DFT results

silicon pyrophosphate (SiP2O7) (P63/m) by GGA-PBEsol -> theoretical band gap 6.00 eV
Mo4AlGeC2 (P-6m2), ε_biax = -2.4% in the (10-10) plane by HSEsol -> theoretical band gap 0.00 eV
SmFeGa (P4/nmm), keeping the SmFeSi lattice by PBEsol+DMFT (remark: 4f levels left out) -> theoretical band gap 0.00 eV
PdNi2Cu2In (P3m1) by LDA -> theoretical band gap 0.00 eV
Mg2Cd3S3Se2 (Imm2) by TM -> theoretical band gap 1.54 eV
GaAl3P2As2 (Amm2) by BEEF-vdW -> theoretical band gap 1.36 eV
Sb4As2SeS2 (P1), atomic ordering with P1 symmetry by HSEsol -> theoretical band gap 0.00 eV
HfNi2Si2 (I4/mmm), -1% [110] uniaxial strain by HSE -> theoretical band gap 0.00 eV
PtPdSi2 (Fm-3m) by HSE -> theoretical band gap 0.00 eV
Cd3Se2S (Pm) by GGA-PBEsol -> theoretical band gap 0.61 eV
orthorhombic AgCNS (Pnnm) by GW (G0W0 from r2SCAN) -> theoretical band gap 3.91 eV [observed: AgCNS (C2/c): band gap = 3.4 eV (powder, nanostructure, diffuse reflectance)]
Sr4Ti3O10 (I4/mmm), at 6 GPa by HSE -> theoretical band gap 3.35 eV [observed: Sr4Ti3O10 (I4/mmm): band gap = 3.39 eV (film, 49.3 nm, in the basal plane, ellipsometry and reflectivity)]